At the HSE06 level, a slab model of the (110) surface of Co<sub>2</sub>Pt (thickness ≈ 7 Å, indexed as {100} in the underlying cubic cell, Fe substituted for the outermost Co) shows a computed electronic band gap of 0.0 eV.
At the HSE06 level, a slab model of the (110) surface of O<sub>2</sub>Zr (approx. thickness 7 Å, Se instead of the outermost O) shows a computed electronic band gap of 0.3 eV.
According to HSE06, the (110) surface of Zr4NbZn5 [P4/mmm] (7.1 Å film) has a computed electronic band gap of 0.0 eV.
At the PBEsol level, monoclinic ordered Sr<sub>2</sub>SnSb<sub>0.5</sub>P<sub>1.5</sub> [Cm] (remark: doubtful: the gap is so narrow that the bands may be crossed or inverted) shows a computed electronic band gap of 0.1 eV.
At the r²SCAN level, a (010) slab of monoclinic AsPtSb [P2<sub>1</sub>/c] (t<sub>film</sub> = 9.4 Å) shows a computed electronic band gap of 0.0 eV.
According to HSE06, a (100) slab of tetragonal MoNZr [P4/nmm] (t<sub>film</sub> = 6.4 Å) has a computed electronic band gap of 0.0 eV.
According to evGW0@PBEsol, nordenskiöldine (B<sub>2</sub>CaO<sub>6</sub>Sn) has a computed electronic band gap of 6.8 eV.
According to r²SCAN, the (010) surface of brookite TiO2 [Pbca] (13.8 Å film) has a computed electronic band gap of 2.7 eV. As measured, bulk TiO2 (brookite, Pbca) has a band gap of 3.0 eV.
At the rVV10 level, a 2D sheet of monoclinic S<sub>3</sub>Sn<sub>2</sub> [P2<sub>1</sub>/m] (layer count 2) shows a computed electronic band gap of 0.7 eV. Experimentally, bulk S3Sn2 (Pnma) has a band gap of 1.14 eV (powder, optical measurement).
At the PBEsol level, a (010) film of SrLa5Ag6 (about 8 Å thick ({110} on the underlying cubic axes), with Au for the outermost Ag) shows a computed electronic band gap of 0.0 eV.
According to HSE06, a (11-20) slab of hexagonal PPdSr [P-6m2] (t<sub>film</sub> = 10.2 Å) has a computed electronic band gap of 0.0 eV.
At the vdW-DF2 level, GdPtSi [I41md] shows a computed electronic band gap of 0.0 eV.
According to r²SCAN, a (010) slab of monoclinic BaGaO<sub>5</sub>Ta [C2/c] (t<sub>film</sub> = 9.4 Å) has a computed electronic band gap of 1.6 eV.
According to WC, trigonal Co<sub>3</sub>FeNi<sub>8</sub> [P-31m] has a computed electronic band gap of 0.0 eV.
According to HSE06, monoclinic OS<sub>2</sub>Yb<sub>2</sub> [P2<sub>1</sub>/c] (remark: 4f levels left out) has a computed electronic band gap of 3.7 eV.
According to PBEsol, a (11-20) slab of trigonal ordered Ba<sub>0.5</sub>Sr<sub>0.5</sub>ZnSn [P-3m1] (t<sub>film</sub> = 9.2 Å) (remark: doubtful: the cells may differ in a second way, such as a distortion that only some of them made, so their differences needn't come from the stated change) has a computed electronic band gap of 0.0 eV.